Computed values

| formula | space group | case | functional | remark | result | lab value |
|---|---|---|---|---|---|---|
| Al1 F6 Y1 | No. 225 | -1.5% (001) biaxial strain | HISS | - | computed lowest direct bandgap 10.76 eV; energy relative to the unstrained structure 6.369 meV atom⁻¹; mean in-plane stress σ_∥ (positive = tensile) -4.505 GPa | - |
| Ba1 Bi1 F1 Mg1 | No. 129 | - | WC | - | computed lowest direct bandgap 0.979 eV | band gap = 0.9 eV (LaOAgS-type (1111) tetragonal, powder, diffuse reflectance) |
| Mg2 Rh3 Sc2 | No. 166 | - | DFT (PBEsol) | - | V/N 17 Å³ per atom | - |
| Si3 Sn2 | No. 44 | - | DFT (LDA) | doubtful: it includes the strain energy of another functional's geometry | enthalpy of formation 0.2 eV/atom | - |
| Be1 Cd3 Te4 | No. 215 | - | BEEF-vdW | - | highest Γ-point phonon frequency of the simulation cell 370.0 cm^-1 | - |
| Br4 Cd1 I2 In1 Tl1 | No. 5 | - | TM | - | enthalpy of formation -0.9 eV/atom | - |
| F6 In1 Sb1 | No. 148 | - | DFT (r2SCAN) | doubtful | electron effective mass 0.62 m_0 | - |
| Sr2BrCl3 | P-4m2 | - | DFT (PBEsol) | - | enthalpy of formation -2.5 eV/atom | - |
| K1 Rh1 Te2 | No. 166 | - | PBEsol0 | - | computed lowest direct bandgap 1.997 eV | - |
| Ga1 Pd1 Ru1 Zn1 | No. 47 | - | PBEsol+DMFT | - | computed VBM–CBM gap 0.0 eV | - |
| O4 Pt1 S1 | No. 82 | - | DFT (PBEsol) | doubtful | hole effective mass (harmonic mean over directions) 2.432 m_0 | - |
| Mo4 Ru1 V1 | No. 123 | - | DFT (LDA) | - | density of electronic states g(E) within roughly 0.2 eV on either side of the Fermi level 0.969 states/eV per atom | - |
| Ba1 Ge2 Sr1 Zn2 | No. 164 | - | rSCAN | doubtful: it includes the strain energy of another functional's geometry | enthalpy of formation -0.6 eV/atom | - |
| Ba1 Hf4 O12 Sr3 | No. 123 | - | MACE-MPA-0 (machine-learned potential) | - | softest optical mode frequency at q = 0 (negative if unstable) -29.97 cm^-1 | - |
| Zn3HfTi2N6 | C2/m | - | PET-OMat-S (machine-learned potential) | - | enthalpy of formation -0.8 eV/atom | - |
| Ba2 Ga4 In1 Mg1 Zn2 | No. 21 | under biaxial strain of -1.5% in the (001) plane, other dimensions fixed | DFT (PBEsol) | doubtful | density of electronic states g(E) within roughly 0.2 eV on either side of the Fermi level 0.418 states/eV per atom | - |
| S1 Te1 Zn2 | No. 160 | +3% (10-10) biaxial strain | hybrid DFT (HSE06) | - | computed lowest direct bandgap 0.942 eV | - |
| AgHg2AlSe4 | I-42m | - | DFT (r2SCAN) | - | V/N 27 Å³ per atom | - |
| GeSe2 | P63mc | - | r2SCAN+rVV10 | without LO-TO splitting | ω_max(Γ) 301 cm^-1 | - |
| marcasite FeS2 | No. 58 | +1.5% (001) biaxial strain | DFT (PBEsol) | - | computed lowest direct bandgap 1.100 eV | - |
| C4 N2 Ta3 Ti3 | No. 99 | - | PET-OMAD-S (machine-learned potential) | - | enthalpy of formation -1.1 eV/atom | - |
| Ca2SbI | R-3m | - | revTPSS | - | V/N 35 Å³ per atom | - |
| MgLaPt2Al2 | P-3m1 | - | rev-vdW-DF2 | doubtful: it includes the strain energy of another functional's geometry | enthalpy of formation -0.9 eV/atom | - |
| Al1 Ga1 N2 Sc6 | No. 225 | - | optB88-vdW | - | enthalpy of formation -1.2 eV/atom | - |
| Cd2 Ta1 Ti1 | No. 123 | - | BLYP | - | density of electronic states g(E) within roughly 0.2 eV on either side of the Fermi level 0.875 states/eV per atom; mean Fermi speed 3.774 10⁵ m/s; spin polarisation near the Fermi level -5.56 %; highest spin moment of any atom 0.806 μB | - |
| SrSn2Bi | P4/mmm | - | DFT (PBEsol) | doubtful | mean Fermi speed 6.307 10⁵ m/s | - |
| rocksalt SnSe | No. 225 | uniaxial strain ε = +1.2% along [110] | DFT (LDA) | - | V/N 26 Å³ per atom | unstrained SnSe (Fm-3m): volume = 27.27 Å³/atom (diffraction) |
| F6 Li2 Pb1 | No. 162 | - | DFT (r2SCAN) | doubtful | hole effective mass (harmonic mean over directions) 5.516 m_0 | - |
| Rb2CaBrClI2 | Immm | - | SevenNet-0 (machine-learned potential) | - | V/N 41 Å³ per atom | - |
| Mn1 Mo1 Ta8 | No. 2 | pressurized to 10 GPa | hybrid DFT (HSE06) | - | density of electronic states g(E) within roughly 0.2 eV on either side of the Fermi level 0.695 states/eV per atom | - |
| Al2 Ni1 Si1 | No. 194 | lattice parameters set to Mg2NiSi values | DFT (PBEsol) | - | density of electronic states g(E) within roughly 0.2 eV on either side of the Fermi level 0.667 states/eV per atom | - |
| Li2 O1 | No. 136 | -1.2% (110) biaxial strain | DFT (r2SCAN) | - | length of lattice vector a 4.259 Å; c lattice constant 3.024 Å; calculated density 1.810 g/cm^3; ⟨d_NN⟩ 1.877 Å; minimum first-shell distance around O 1.864 Å; maximum first-shell bond length around oxygen 1.894 Å | unstrained Li2 O1 (Fm-3m): density = 2 g/cm³ (293 K) |